DFT (PBEsol) run on Cu2ZnSnSe2S2 (space group P-4), 2 + 2 superlattice finished: calculated electronic band gap = 0.0 eV
GFN1-xTB (tight binding) run on Al2Ga2P2AsSb (space group Cm), 2 + 2 superlattice finished: Voigt–Reuss–Hill shear modulus = 30.71 GPa, E_Hill = 79.80 GPa, largest normal-mode wavenumber at the simulation cell's Brillouin-zone center = 405.8 1/cm
PBE+D3(BJ) run on PtSSe, two-dimensional structure finished: unit-cell parameter a = 3.619 Å, nearest-neighbor distance averaged over all atoms = 2.444 Å, height difference Δz between the highest and lowest atoms = 2.580 Å
r2SCAN meta-GGA run on tetragonal ordered In₀.₅Al₀.₅P (space group P-4m2, No. 115) finished: calculated electronic band gap = 1.9 eV [measured: In0.5Al0.5P (zincblende random alloy, F-43m): smallest direct gap = 2.6 eV (film, low-temperature optical absorption)]
MACE-MPA-0+D3(BJ) (machine-learned potential) run on rhombohedral BiAlO₃ (space group R3m, No. 160) finished: cell volume per atom = 11 A^3/atom
DFT (PBEsol) run on monoclinic ordered Cd₀.₂₅Mg₀.₇₅Se (space group Cm, No. 8) finished: cell volume per atom = 27 A^3/atom
PET-OMat-S (machine-learned potential) run on hexagonal CoPd (space group P-6m2, No. 187) finished: ΔE_f = 0.1 eV/atom
DFT-LDA run on ZnCdHg2S2Te2 (space group P3m1), 1 + 1 superlattice finished: ΔE_f = -0.3 eV/atom
optB88-vdW run on hexagonal NiSn (space group P6₃/mmc, No. 194) (remark: doubtful: it includes the strain energy of another functional's geometry) finished: ΔE_f = -0.2 eV/atom [measured: NiSn (phase not stated): formation enthalpy = -62.7 kJ/mol, or -0.325 eV/atom (298 K)]
DFT-LDA run on WSeTe, sheet, two layers, parallel, Te over W (remark: doubtful) finished: IP = 5.3 eV
r2SCAN meta-GGA run on trigonal CoNiCu (space group P3m1, No. 156) (remark: doubtful: it includes the strain energy of another functional's geometry) finished: ΔE_f = 0.1 eV/atom
DFT (PBE) run on trigonal NiPd (space group P-3m1, No. 164), superlattice with a 4 + 4 repeat (remark: doubtful) finished: net spin moment = 0.5 μB/atom
DFT (PBEsol) run on Sc2TaNbRu4 (space group P4/mmm), 1 + 1 superlattice finished: cell volume per atom = 16 A^3/atom
DFT-LDA run on InGaSeTe, two-dimensional structure, double layer, interlayer rotation 180°, Te at the In top site finished: calculated E_g^dir = 1.001 eV
PBE+D3(BJ) run on VTeSe, two-dimensional structure, parallel-stacked bilayer, Se on top of Te finished: unit-cell parameter a = 3.416 Å, nearest-neighbor distance averaged over all atoms = 2.553 Å, height difference Δz between the highest and lowest atoms = 10.35 Å, center-to-center interlayer distance = 6.997 Å
PET-MAD-S 1.6+D3(BJ) (machine-learned potential) run on orthorhombic MgCdZn₂S₃Te (space group Pmm2, No. 25), superlattice with a 3 + 3 repeat finished: cell volume per atom = 23 A^3/atom
optB88-vdW run on tetragonal SrSe₂ (space group I4/mmm, No. 139) finished: calculated electronic band gap = 0.7 eV
MS2 run on C, sheet (remark: doubtful) finished: work function = 4.0 eV
SevenNet-0+D3(BJ) (machine-learned potential) run on rhombohedral AlInGa₂SbAs₃ (space group R3m, No. 160), superlattice with a 1 + 1 repeat finished: second-order elastic constant C44 = 14.55 GPa, largest normal-mode wavenumber at the simulation cell's Brillouin-zone center = 295.3 1/cm, polycrystalline Poisson's ratio ν (Hill average) = 0.348, empirically estimated Vickers hardness = 2.779 GPa, isotropic aggregate V_P = 3.922 km s⁻¹, speed of sound (shear waves, polycrystal) = 1.895 km s⁻¹
DFT (PBE) run on monoclinic MnFeCoNi₂ (space group Pm, No. 6), superlattice with a 1 + 1 repeat finished: average bond length from Fe to its 12 closest atoms = 2.542 Å, average bond length from Mn to its 12 closest atoms = 2.564 Å
DFT (PBEsol) run on hexagonal LaYBr₆ (space group P-6, No. 174) finished: cell volume per atom = 29 A^3/atom
PBE+D3(BJ) run on CdCl₂ (cadmium chloride), two-dimensional structure, parallel-stacked bilayer, Cl on top of Cd finished: bilayer binding energy = 0.182 J/m^2
DFT-LDA run on MoSe₂ (molybdenum diselenide), two-dimensional structure, bilayer, parallel stacking, Se over Se finished: conduction band minimum below the vacuum level = 4.1 eV
DFT (PBE) run on monoclinic Sc₂Ta₂AuAg (space group Cm, No. 8) finished: N(E) within ~0.4 eV of E_F = 0.683 states/eV per atom
PET-OMat-S+D3(BJ) (machine-learned potential) run on ZrS2, sheet, two layers, parallel, S over Zr finished: bilayer binding energy = 0.352 J/m^2
DFT-LDA run on PtClBr, two-dimensional structure, double layer, interlayer rotation 180°, Br at the Pt top site finished: N(E) within ~0.2 eV of E_F = 1.956 states/eV per atom
DFT (PBE) run on tetragonal PbZrO₃ (lead zirconate) (space group P4mm, No. 99) finished: calculated electronic band gap = 2.1 eV
r2SCAN meta-GGA run on monoclinic InGaAl₂O₆ (space group Cm, No. 8), superlattice with a 1 + 1 repeat finished: electron effective mass m* = 0.32 mₑ
DFT (PBEsol) run on Na6BiP (space group P-6m2), 3 + 3 superlattice finished: ΔE_f = -0.3 eV/atom
HSE06@PBE run on orthorhombic MgCdSeS (space group I2₁2₁2₁, No. 24), superlattice with a 1 + 1 repeat finished: calculated electronic band gap = 2.7 eV
rev-vdW-DF2 run on NiSO, two-dimensional structure, double layer, interlayer rotation 180°, O at the S top site (remark: doubtful) finished: work function = 5.6 eV
PBE+D3(BJ) run on ZrNBr (zirconium nitride bromide), two-dimensional structure, parallel-stacked bilayer, Br on top of N finished: bilayer binding energy = 0.303 J/m^2